Simulation summary

MS-B86bl run on Nb5S4 (space group I4/m), (101) surface, 12.5 Å film finished: density of states within about 0.2 eV of the Fermi energy = 0.546 states/eV per atom
DFT-PBEsol run on scheelite-type barium molybdate, lead substitutional on molybdenum (Pb_Mo), 1 of 4 replaced finished: computed widest gap in the density of states around EF = 2.462 eV, computed energy gap between occupied and unoccupied states = 0.000 eV [measured: BaMoO4 (I41/a): optical gap 4.43 eV (at an unstated temperature, by optical absorption, on a single crystal)]
HISS run on In₃As₂Sb (space group Cmc2₁, #36), (110) surface, slab thickness = 13.0 Å finished: ionisation energy = 5.40 eV
DD-RSH-CAM run on LiPbBr₃ (space group P2₁/m, #11) finished: computed widest gap in the density of states around EF = 4.976 eV, computed energy gap between occupied and unoccupied states = 4.976 eV
r2SCAN+rVV10 run on Cd₃SnAt₈ (space group Pm, #6) finished: Cd–neighbour distance averaged over the 6 closest atoms = 3.098 Å, Sn–neighbour distance averaged over the 6 closest atoms = 3.227 Å
DFT (r2SCAN) run on PtPd₉Sn₂ (space group P4/mmm, #123), silicon substitutional on tin (Si_Sn), 1 of 8 replaced finished: cell length a = 3.965 Å, cell length c = 11.92 Å, average distance from the dopant site to its 12 nearest neighbors = 2.800 Å, ΔV_atom/V_atom = -0.248 %
hybrid DFT (HSE06) run on Cd2HgZnTe4 (space group Amm2), V substituting for Zn, 1 in 4 (remark: doubtful: it includes the strain energy of another functional's geometry) finished: substitution energy = -0.03 eV
MACE-MPA-0 (machine-learned potential) run on Sn3PbHgSe5 (space group Cm) (remark: doubtful: the cells may differ in a second way, such as a distortion that only some of them made, so their differences needn't come from the stated change) finished: volume = 27.4 Å3/atom